Simulation summary

Formula & Symmetry & Case & Method & Mean atomic volume [Å^3/atom] & measured \\
\hline
tetragonal MgCuPCl & P4/mmm, #123 & - & PET-OMat-S (machine-learned potential) & 17.7 & - \\
rhombohedral Mo$_2$Ru$_3$ & R$\bar{3}$m, #166 & under biaxial strain of -2% in the (10$\bar{1}$0) plane & SevenNet-0 (machine-learned potential) & 14.6 & - \\
delta-tungsten mononitride & P$\bar{6}$m2, #187 & - & PET-OMAD-S (machine-learned potential) & 10.1 & volume 10.23 Å³/atom (diffraction) \\
PbCdS2 & P3m1 & at 1 GPa & DFT-PBEsol & 28.4 & - \\
bcc metallic lead & - & - & DFT-PBEsol & 30.5 & Pb (Fm-3m): volume 30.32 Å³/atom (diffraction) \\
monoclinic NbAs$_2$ (niobium diarsenide) & C2/m, #12 & - & DFT (LDA) & 17.5 & volume 18.01 Å³/atom (295 K, diffraction) \\
tetragonal TaRu$_2$Al & P4/mmm, #123 & - & DFT-PBEsol & 14.5 & - \\
rhombohedral NiZnSe$_2$ & R$\bar{3}$m, #166 & under biaxial strain of -0.8% in the (0001) plane & DFT-PBEsol & 16.3 & - \\
hexagonal Mn$_2$AlAs$_3$ & P$\bar{6}$m2, #187 & - & DFT-PBEsol & 16.5 & - \\
ε-FeSi-type nickel monosilicide & - & under biaxial strain of -1% in the (001) plane & PET-OMat-S (machine-learned potential) & 11.4 & unstrained NiSi (Pnma): volume 12.09 Å³/atom (diffraction) \\
trigonal SnMoS$_3$Se & P3m1, #156 & - & rVV10 & 22.0 & - \\
IrPt & R-3m & - & revPBE & 15.2 & - \\
Zn3SSeTe & P3m1 & - & DFT-r2SCAN & 23.5 & - \\
orthorhombic ordered Ta$_{0.75}$Nb$_{0.25}$S$_2$ & Pmm2, #25 & under biaxial strain of +0.5% in the (010) plane & PBE+D3(BJ) & 18.5 & - \\
Mn2AlSb & P21 & - & PET-OMat-S (machine-learned potential) & 15.6 & - \\
orthorhombic ZrGe$_2$SiO$_8$ & Pmmm, #47 & - & DFT-r2SCAN & 9.9 & - \\
rhombohedral ordered Si$_{0.5}$Ge$_{0.3}$Sn$_{0.2}$ & R3m, #160 & at p = 2 GPa & GFN1-xTB (tight binding) & 23.7 & - \\
CuAu-ordered Ga2AsP & P-4m2 & -1.5% biaxial strain in the (001) plane & DFT-PBEsol & 21.0 & - \\
PbZrO3 & Amm2 & -3% biaxial strain in the (100) plane & DFT-PBE & 14.4 & unstrained PbZrO3 (Amm2): volume 14.36 Å³/atom (diffraction) \\
cubic GeBr$_4$ (germanium(IV) bromide) & P$\bar{4}$3m, #215 & under biaxial strain of +4.5% in the (001) plane & SevenNet-0+D3(BJ) (machine-learned potential) & 38.8 & unstrained GeBr4 (P21/c): volume 34.68 Å³/atom (93 K, diffraction) \\
rhombohedral Zr$_3$Nb$_2$N$_5$ & R$\bar{3}$m, #166 & - & SevenNet-0 (machine-learned potential) & 11.8 & - \\
monoclinic Ti$_2$InCN$_2$ & Cm, #8 & uniaxially strained by -1% along [100] & DFT-PBE & 11.1 & - \\
YNbO4 & P21 & - & DFT-PBEsol & 11.8 & YNbO4 (C2/c): volume 12.22 Å³/atom (diffraction) \\
orthorhombic Ru$_4$IrCu$_3$Al$_6$ & Amm2, #38 & under biaxial strain of +1.5% in the (001) plane & PET-MAD-S 1.6 (machine-learned potential) & 13.4 & - \\